Calculated properties

Na$_{2}$Mg$_{2}$SbBi (#99); PET-OMat-S (machine-learned potential); shear modulus (Hill average) 12.54 GPa; Young's modulus (Hill average) 32.18 GPa; elastic constant C11 52.93 GPa; elastic constant C12 7.80 GPa; elastic constant C13 14.66 GPa; elastic constant C33 42.87 GPa
α-CuInSe$_{2}$, +0.8% equibiaxial strain in (110); HSE06; volume 25 Å³ per atom [experiment: unstrained CuInSe2 (I-42d): volume = 24.30 Å³/atom (293 K, diffraction)]
ordered BePbP$_{0.5}$As$_{1.5}$ (#5); optB88-vdW (remark: doubtful: the gap is so narrow that the bands may be crossed or inverted); theoretical band gap 0.0 eV
ordered In$_{0.25}$Ga$_{0.25}$Al$_{0.5}$Sb (#38); PBEsol; bulk modulus 50 GPa
VCdI4 (C2/m); rVV10; lowest optical phonon at the zone centre (negative if imaginary) 49.01 cm⁻¹
SrHfV$_{2}$O$_{8}$ (#12), ε_[001] = -1.5%, uniaxial; PET-OMat-S (machine-learned potential); energy relative to the unstrained cell 0.866 meV/atom; uniaxial stress, positive in tension -1.137 GPa
Cu$_{2}$CdPbS$_{2}$Se$_{2}$ (#42); PET-MAD-S 1.6 (machine-learned potential) (remark: without LO-TO splitting); highest zone-center phonon frequency 275 cm⁻¹
ordered InSi$_{0.5}$Ge$_{0.5}$O$_{3}$ (#157); r2SCAN; mean electronic relative permittivity 3.615; long-wavelength refractive index (mean over directions) 1.901; birefringence (extraordinary less ordinary index) 0.046
Li$_{3}$MoO$_{3}$F$_{3}$ (#146); PBEsol; formation energy -2.5 eV per atom
K$_{2}$Li$_{2}$ThO$_{4}$ (#12); r2SCAN; formation energy -2.5 eV per atom
ordered WZrS$_{3.5}$Se$_{0.5}$ (#156), at the lattice parameters of W$_{2}$Mo$_{2}$S$_{7}$Se; r2SCAN; theoretical band gap 0.0 eV
ordered Na$_{0.5}$Li$_{0.5}$AuPbTe$_{2}$ (#3), ε_[100] = -2%, uniaxial; HSE06; lowest optical phonon at the zone centre (negative if imaginary) 25.34 cm⁻¹